{"formula": "SbO(SO4)F", "sg": "No. 14", "xc": "r2SCAN+rVV10", "volume [A^3/atom]": 12.1}
{"formula": "strontium platinum arsenide (SrPt2As2)", "sg": "No. 139", "xc": "r2SCAN meta-GGA", "volume [A^3/atom]": 20.6}
{"formula": "thulium rhodium germanide (Tm3Rh2Ge2)", "sg": "No. 57", "xc": "r2SCAN meta-GGA", "volume [A^3/atom]": 19.6}
{"formula": "NaBa4B3N6", "sg": "No. 229", "xc": "r2SCAN meta-GGA", "volume [A^3/atom]": 17.7, "expt.": "volume 17.72 Å³/atom (diffraction)"}
{"formula": "HfTi12", "sg": "P63/m", "xc": "r2SCAN meta-GGA", "volume [A^3/atom]": 17.7}
{"formula": "silver tantalum vanadium oxide (AgTa3V2O13)", "sg": "No. 5", "xc": "r2SCAN+rVV10", "volume [A^3/atom]": 12.2}
{"formula": "LiAl2PN4", "sg": "No. 31", "xc": "r2SCAN meta-GGA", "volume [A^3/atom]": 9.9}
{"formula": "magnesium platinum boride (Mg3Pt5B)", "sg": "No. 26", "xc": "r2SCAN meta-GGA", "volume [A^3/atom]": 14.7}
{"formula": "K2Ba5Mg4Mn8As12", "sg": "I4/mmm", "xc": "r2SCAN+rVV10", "volume [A^3/atom]": 23.9}
{"formula": "Ba2P2S6", "sg": "P21/c", "xc": "r2SCAN meta-GGA", "volume [A^3/atom]": 26.4, "expt.": "volume 25.44 Å³/atom (diffraction)"}
{"formula": "Li2MgGeSe4", "sg": "No. 121", "xc": "r2SCAN meta-GGA", "volume [A^3/atom]": 24.0}
{"formula": "BaCaAlTaO6", "sg": "F-43m", "xc": "r2SCAN meta-GGA", "volume [A^3/atom]": 12.0}
{"formula": "TeSe3", "sg": "No. 152", "xc": "r2SCAN+rVV10", "volume [A^3/atom]": 28.8}
{"formula": "Ag2Al2Te3Se", "sg": "No. 5", "xc": "r2SCAN+rVV10", "volume [A^3/atom]": 28.7}
{"formula": "tungsten oxide (W4O13)", "sg": "No. 1", "xc": "r2SCAN meta-GGA", "volume [A^3/atom]": 15.9}
{"formula": "Cs4Rb2MgV2PoO8", "sg": "No. 164", "xc": "r2SCAN meta-GGA", "volume [A^3/atom]": 26.8}
{"formula": "LiBaMgGaSiN4", "sg": "I-4", "xc": "r2SCAN+rVV10", "volume [A^3/atom]": 12.2}
{"formula": "Cu2SbS", "sg": "P-3m1", "xc": "r2SCAN meta-GGA", "volume [A^3/atom]": 19.3}
{"formula": "Li4GaAl3Te4Se4", "sg": "No. 1", "xc": "HSE06+D3", "volume [A^3/atom]": 24.8}
{"formula": "Zr28Ti8In9Pb4C20Bi7Te", "sg": "No. 8", "xc": "r2SCAN meta-GGA", "volume [A^3/atom]": 19.2}
{"formula": "intermetallic WPt3", "sg": "No. 12", "xc": "r2SCAN meta-GGA", "volume [A^3/atom]": 15.2}
{"formula": "GdMgZn2N16H32Cl8", "sg": "No. 10", "xc": "r2SCAN+rVV10", "volume [A^3/atom]": 9.8}
{"formula": "LaY35UMo5O72", "sg": "No. 1", "xc": "DFT (PBEsol)", "volume [A^3/atom]": 13.4}
{"formula": "niobium oxide (Nb2O5)", "sg": "No. 62", "xc": "r2SCAN meta-GGA", "volume [A^3/atom]": 17.9, "expt.": "Nb2O5 (C2/c): volume 11.91 Å³/atom (diffraction)"}